Calculations on α-cadmium phosphide with optB88-vdW yield a computed VBM–CBM gap of 0.00 eV. Measurements on Cd3P2 (P42/nmc) find a band gap of 0.55 eV (tetragonal, low (cryogenic) temperature).

With LAK, we obtain for chromium(III) oxychloride [No. 59] a mean atomic volume of 16.2 Å³/atom.

Calculations on AlHfAu$_{2}$ [No. 225] with r2SCAN+rVV10 yield a mean atomic volume of 17.6 Å³/atom.

Calculations on Ti$_{4}$CdCu$_{3}$O$_{12}$ [No. 204] with PBEsol (remark: in its own antiferromagnetic order) yield a net spin moment of 0.00 Bohr magnetons per atom.

With PBE0, we obtain for holmium mononitride [No. 225] (remark: 4f levels left out) a computed direct gap E$_{g}$^dir of 2.00 eV. When HoN (Fm-3m) is measured, the smallest direct gap is 1.48 eV (film, optical spectroscopy).

With PBEsol, we obtain for trigonal cesium antimony chloride [No. 150] a mean atomic volume of 32.6 Å³/atom. In the lab, it shows a volume of 33.68 Å³/atom (diffraction).

With PBE+D3, we obtain for tongbaite (chrome carbide) a mean atomic volume of 8.6 Å³/atom. As measured, it has a volume of 8.98 Å³/atom (diffraction).

With BLYP, we obtain for Tl2CeP2S7 [P21/c] (remark: it relaxed far from the starting structure) a spin moment of cerium of 0.99 Bohr magnetons.

With SCAN, we obtain for spinel zinc thiochromite [No. 227] a lattice constant a of 9.980 Å. As measured, ZnCr2S4 (Fd-3m) has a = 9.983 Å (spinel).

With RPBE, we obtain for cerium hexaboride [No. 221] an orientation-averaged shear modulus G of 115 GPa, a Young's modulus (isotropic average) of 278 GPa, an effective isotropic Poisson ratio of 0.213, a C11 of 461 GPa, a C12 of 11.5 GPa and a C13 of 11.5 GPa. Measurements on it find a C11 of 508 GPa (CsCl-type) and a C12 of 16 GPa (CsCl-type).

Calculations on manganese distannide [No. 140] with vdW-DF-cx yield a net spin moment of 0.70 Bohr magnetons per atom.

With G0W0 from r2SCAN+U, we obtain for nickel thiophosphate [No. 12] (structure relaxed with r2SCAN+rVV10) a computed VBM–CBM gap of 3.37 eV. Experimentally, it has a band gap of 1.6 eV (monoclinic, approximate).

Calculations on ZnNa$_{2}$Ge$_{2}$S$_{6}$ [No. 9] with vdW-DF2 yield a mean atomic volume of 25.2 Å³/atom. Experimentally, it has a volume of 22.68 Å³/atom (293 K, diffraction).

Calculations on Nb$_{2}$CAs MAX phase [No. 194] with rev-vdW-DF2 yield a mean atomic volume of 14.3 Å³/atom.

With HSE06+D3, we obtain for orthorhombic copper zinc silicon sulfide a ΔE$_{f}$ of -0.69 eV atom⁻¹.

With HSEsol, we obtain for A15 Ti3Ir [Pm-3n] a ΔE$_{f}$ of -0.64 eV atom⁻¹.

Calculations on andradite garnet Fe$_{2}$Ca$_{3}$Si$_{3}$O$_{12}$ with r2SCAN yield a C33 of 282 GPa, a C44 of 81.6 GPa and a C66 of 81.6 GPa. Experiment gives it a C44 of 85 GPa (andradite, garnet, single crystal, 298 K, 96 mol% andradite).

Calculations on Mn2Al3Si3O11(OH)3 [P21/m] with PBE0 yield a spin moment of manganese of 4.29 Bohr magnetons.

With r2SCAN+D4, we obtain for antifluorite dipotassium oxide a mean atomic volume of 21.3 Å³/atom. When it is measured, the volume is 22.22 Å³/atom (diffraction).

Calculations on skutterudite iridium triantimonide with OFR2 yield a mean atomic volume of 24.9 Å³/atom. As measured, it has a volume of 24.76 Å³/atom (diffraction).

Calculations on europium difluoride [No. 225] with r2SCAN0 yield a lattice constant a of 5.813 Å. Measurements on it find a = 5.84 Å (CaF2 type).

Calculations on rocksalt ytterbium monosulfide [No. 225] with rVV10 yield a compression modulus of 66 GPa. Experimentally, it has a bulk modulus of 72 GPa (298 K).

With r2SCAN+U, we obtain for NiCr2O4 [Fd-3m] (remark: in its own antiferromagnetic order) a net spin moment of 0.00 Bohr magnetons per atom. Experiment gives NiCr2O4 (Fd-3m) a saturation moment per atom of 0.043 μB (spinel).

With PBEsol, we obtain for bismuth selenoiodide [No. 62] a lattice constant a of 8.633 Å, a b lattice parameter of 4.181 Å and a c lattice constant of 10.643 Å. Experiment gives BiSeI (Pnma) a = 8.697, b = 4.221, c = 10.574 Å (293 K, diffraction, on the paper's own axes).

With optB86b-vdW, we obtain for thenardite-type cadmium orthosilicate a lattice constant a of 6.035 Å, a b lattice parameter of 9.841 Å and a c lattice constant of 11.912 Å. As measured, it has a = 6.011 Å (single crystal, single-crystal X-ray diffraction, on the paper's own axes).

With r2SCAN, we obtain for rhombohedral B4C [R-3m] (remark: of the electrons alone, at long wavelengths) an optical index n of 2.80 and a refractive index anisotropy (Δn) of 0.282. In the lab, B4C (R-3m) shows a refractive index of 3.19 (at 18500 nm).

Calculations on BaCuTeF [P4/nmm] with revPBE+D3 yield a lattice constant a of 4.368 Å and a c lattice constant of 9.352 Å. Measurements on it find a = 4.43, c = 9.371 Å (cell quoted from ICSD entry 245624).

Calculations on hexagonal Laves phase zirconium dialuminide with HSE06 yield a ΔE$_{f}$ of -0.62 eV atom⁻¹. As measured, ZrAl2 (P63/mmc) has a formation enthalpy of -168.9 kJ/mol (C14 Laves, MgZn2 type (hP12), 298 K, solution calorimetry in liquid Al).

Calculations on delafossite AgInO2 [R-3m] with HSE06 yield a ΔE$_{f}$ of -1.08 eV atom⁻¹.

With PBEsol, we obtain for A15 AuZr$_{3}$ a lattice constant a of 5.448 Å. Measurements on it find a = 5.482 Å (A15).

Calculations on half-Heusler titanium cobalt antimonide [No. 216] with optB86b-vdW yield a P-wave velocity of 5.78 km s⁻¹, a transverse sound speed c$_{T}$ of 3.20 km s⁻¹ and a Debye temperature θ$_{D}$ of 415 K. Measurements on it find a longitudinal speed of sound of 5.699 km/s, a transverse speed of sound of 3.23 km/s (half-Heusler, ceramic) and a Debye temperature of 416 K (polycrystal, from elastic constants, from speeds of sound).

With B3LYP, we obtain for awaruite (Ni$_{3}$Fe) a compression modulus of 169 GPa.